{"compound": "Pd3Si4", "space_group": "R-3m, #166", "method": "MACE-MPA-0 (machine-learned potential)", "arithmetic mean of the Voigt and Reuss shear moduli [GPa]": 24.72, "E_Hill [GPa]": 69.98, "Poisson's ratio ν_H in the Hill approximation": 0.416, "longitudinal sound velocity v_l (polycrystalline) [km/s]": 5.170, "transverse sound velocity v_t of the polycrystalline aggregate [km/s]": 1.965, "Debye temperature Θ_D from the average sound velocity [K]": 263.4}
{"compound": "ZrS2 (zirconium disulfide)", "space_group": "P63mc, #186", "method": "rev-vdW-DF2", "hole conductivity effective mass (directional harmonic mean) [m₀]": 0.766}
{"compound": "C6H2F4O2", "space_group": "P21/c, #14", "system": "at 0.5 GPa", "method": "r2SCAN+D3(BJ)", "remark": "doubtful", "hole conductivity effective mass (directional harmonic mean) [m₀]": 7.528}
{"compound": "Mg3Sn2ZnO6", "space_group": "P4mm, #99", "system": "at 1.5 GPa", "method": "rev-vdW-DF2", "volume [Å³/atom]": 15}
{"compound": "MgScAl6", "space_group": "P4/mmm, #123", "system": "+1% biaxial strain in the (001) plane", "method": "r²SCAN", "remark": "doubtful: the k-mesh, or the interpolation on it, may be too coarse", "c [Å]": 4.074, "distance from magnesium to the closest atom in its first coordination shell [Å]": 2.897, "maximum distance from Mg to its first-shell neighbors [Å]": 2.926}
{"compound": "Sr3MgFe2O9", "space_group": "P-3m1, #164", "system": "-4.5% biaxial strain in the (0001) plane", "method": "DD-RSH-CAM", "computed VBM–CBM gap [eV]": 0.6}
{"compound": "4H-tin disulfide", "space_group": "P63mc, #186", "system": "-2% uniaxial strain along [11-20]", "method": "LDA (VWN)", "computed VBM–CBM gap [eV]": 1.1, "experimental value": "unstrained SnS2 (4-layer polytype, P63mc): band gap = 2.22 eV (optical absorption)"}
{"compound": "WNbPt2", "space_group": "Cmmm, #65", "method": "rSCAN", "N(E) within ~0.2 eV of E_F [states/eV per atom]": 0.722, "mean magnitude of the group velocity on the Fermi surface [10⁵ m/s]": 4.225}
{"compound": "Fe8GaGe2", "space_group": "Immm", "method": "GGA-PBEsol", "remark": "doubtful: it relaxed to a cell whose proportions differ from the given one's by over 8%", "volume [Å³/atom]": 12}
{"compound": "NbSnS2Se2", "space_group": "C2/m, #12", "method": "rVV10", "K_0 [GPa]": 37}
{"compound": "NiAl4", "space_group": "I4/m, #87", "method": "HSE06", "volume [Å³/atom]": 14}
{"compound": "Fe5CoNi", "space_group": "Cm, #8", "method": "MEAM (force field)", "K_0 [GPa]": 186}
{"compound": "Pd4NiAgIn6", "space_group": "I4/mmm, #139", "method": "HSE06", "N(E) within ~0.4 eV of E_F [states/eV per atom]": 0.234}
{"compound": "In2Al6AsPSb6", "space_group": "Cm, #8", "system": "-4.5% biaxial strain in the (001) plane", "method": "SOGGA11-X", "computed VBM–CBM gap [eV]": 2.0}
{"compound": "ZrSnSe4", "system": "atomically thin sheet", "method": "LDA (VWN)+SOC", "N(E) within ~0.2 eV of E_F [states/eV per atom]": 0.232}
{"compound": "Ba4Ga6O12S", "space_group": "I-43m, #217", "method": "r²SCAN", "volume [Å³/atom]": 20}